DFT results

| compound | space group | case | measured | method | remark | result |
|---|---|---|---|---|---|---|
| t-HfO<sub>2</sub> | - | uniaxial ε_[110] = +2%, ε<sub>⊥</sub> = 0 | unstrained HfO2 (monoclinic, P21/c): smallest direct gap = 5.61 eV (powder, 300 K, diffuse reflectance) | DFT-HSE06 | - | theoretical minimum direct band gap 6.254 eV |
| cubic perovskite RbMgCl<sub>3</sub> | - | (110) biaxial strain, ε<sub>∥</sub> = +1%, ε<sub>⊥</sub> = 0 | - | DFT-HSE06 | without LO-TO splitting | highest-frequency Γ mode without LO–TO splitting 237 1/cm |
| Au<sub>2</sub>ZnGeTe<sub>2</sub>Se<sub>2</sub> | P1 | - | - | DFT-PBEsol | without LO-TO splitting | highest-frequency Γ mode without LO–TO splitting 253 1/cm |
| Sn<sub>2</sub>TiS<sub>2</sub>Se<sub>4</sub> | P-3m1 | +3% (0001) biaxial strain | - | r2SCAN+D3(BJ) | - | strain component in the direction normal to (0001) -2.202 % |
| AuBGeO<sub>4</sub> | I-4 | - | - | DFT-PBEsol | - | theoretical minimum direct band gap 0.802 eV |
| HfTiRu2 | Fm-3m | +2.4% biaxial strain in the (001) plane | - | SevenNet-0 (machine-learned potential) | - | lowest q = 0 optical phonon frequency ν<sub>opt</sub> (minus sign if imaginary) 72.66 1/cm |
| LiZnPO<sub>4</sub> | I-4 | -0.5% uniaxial deformation along [100] | - | DFT-PBEsol | - | E<sub>strained</sub> − E<sub>unstrained</sub> 0.051 meV/atom; longitudinal stress in uniaxial tension (+) or compression (−) -0.276 GPa |
| cinnabar-type HgTe | - | +2% (11-20) biaxial strain | HgTe (zinc blende, F-43m): highest zone-centre phonon = 116 cm⁻¹ (film, 1.5 K, resonant Raman scattering) | PET-OMAD-S (machine-learned potential) | without LO-TO splitting | highest-frequency Γ mode without LO–TO splitting 167 1/cm |
| LiNa<sub>2</sub>CuO<sub>2</sub> | I4/mmm | - | - | SevenNet-l3i5 (machine-learned potential) | - | E<sub>form</sub> -1.2 eV/atom |
| Mg5Au3 | Cmmm | - | - | DFT-PBEsol | - | Debye characteristic temperature from elastic data 257.0 K |
| C<sub>2</sub>CuN<sub>2</sub>S<sub>2</sub> | P2<sub>1</sub>/c | - | - | DFT (LDA) | - | net spin moment 0.0 μB per atom |
| YSc<sub>6</sub>GaN<sub>8</sub> | Cmmm | - | - | DFT-r2SCAN | - | E<sub>form</sub> -1.9 eV/atom |
| Li<sub>2</sub>TeIBr<sub>5</sub> | Cm | -2% uniaxial deformation along [100] | - | PET-OMat-S+D3(BJ) (machine-learned potential) | without LO-TO splitting | highest-frequency Γ mode without LO–TO splitting 278 1/cm |
| NiCu<sub>2</sub>Al<sub>3</sub> | Cmmm | in the unit cell of PtCu<sub>2</sub>Al<sub>3</sub> | - | DFT-PBEsol | - | electrical resistivity at 300 K 10 micro-ohm cm |
| K<sub>2</sub>NaH<sub>2</sub>F | Cm | - | - | DFT-r2SCAN | - | static dielectric constant κ 20 |
| RbAgSi2 | P4/mmm | - | - | DFT-PBEsol | - | elastic stiffness c44 -0.95 GPa |
| V<sub>2</sub>CrFe | Fm-3m | - | - | DFT-PBEsol | without LO-TO splitting | highest-frequency Γ mode without LO–TO splitting 303 1/cm |
| SrCu<sub>2</sub>Te<sub>2</sub> | I4/mmm | uniaxial ε_[100] = +2.4%, ε<sub>⊥</sub> = 0 | - | DFT-HSE06 | - | mean distance to the closest neighbouring atom 2.854 Å; d<sub>min</sub>(Cu–first shell) 2.684 Å; distance from Cu to its farthest first-shell neighbor 2.990 Å |
| ZrSn2Se4Te2 | P3m1 | +1.5% biaxial strain in the (0001) plane, other dimensions held | - | r2SCAN+D3(BJ) | - | mean distance to the closest neighbouring atom 2.775 Å; d<sub>min</sub>(Se–first shell) 2.697 Å; distance from Se to its farthest first-shell neighbor 2.754 Å |
| MgCu<sub>2</sub>SiS<sub>4</sub> | I-42m | - | - | DFT-r2SCAN | - | orientationally averaged effective hole mass (harmonic average) 0.755 m_e |
| MgZnO<sub>2</sub> | R3m | - | MgZnO2 (alloy, P63mc): band gap = 4.5 eV (film) | DD-RSH-CAM | - | theoretical band gap E<sub>g</sub> 5.0 eV |
| ScInN<sub>2</sub> | R3m | - | - | DFT-PBEsol | - | lowest q = 0 optical phonon frequency ν<sub>opt</sub> (minus sign if imaginary) 106.1 1/cm; direction-averaged optical dielectric constant 7.121; direction-averaged n(0) 2.668 |
| V<sub>3</sub>Nb | P4/mmm | in the unit cell of V<sub>3</sub>W | - | DFT-PBEsol | - | mean distance to the closest neighbouring atom 2.606 Å; average distance from the Nb site to its 8 nearest neighbors 2.606 Å |
| WMoPt<sub>2</sub> | P4/mmm | in the unit cell of WMoRh<sub>2</sub> | - | DFT (LDA) | without LO-TO splitting | highest-frequency Γ mode without LO–TO splitting 257 1/cm |